First-principles data

[Tersoff (force field)] high quartz (silica), +1% uniaxial strain along [11-20]: mean atomic volume = 14.3 Å3/atom; vs measured: unstrained SiO2 (P6222): volume = 13.23 Å³/atom (diffraction)